{"compound": "KHF2", "space_group": "I4/mcm", "method": "SevenNet-0 (machine-learned potential)", "ΔHf [eV per atom]": -2.29, "experiment": "formation enthalpy = -927.8 kJ/mol, or -2.404 eV/atom (298.15 K, evaluated thermochemical table)"}
{"compound": "chlorargyrite (AgCl)", "method": "HSE06@PBE", "theoretical electronic band gap [eV]": 2.37, "experiment": "band gap = 3.3 eV (face-centred cubic)"}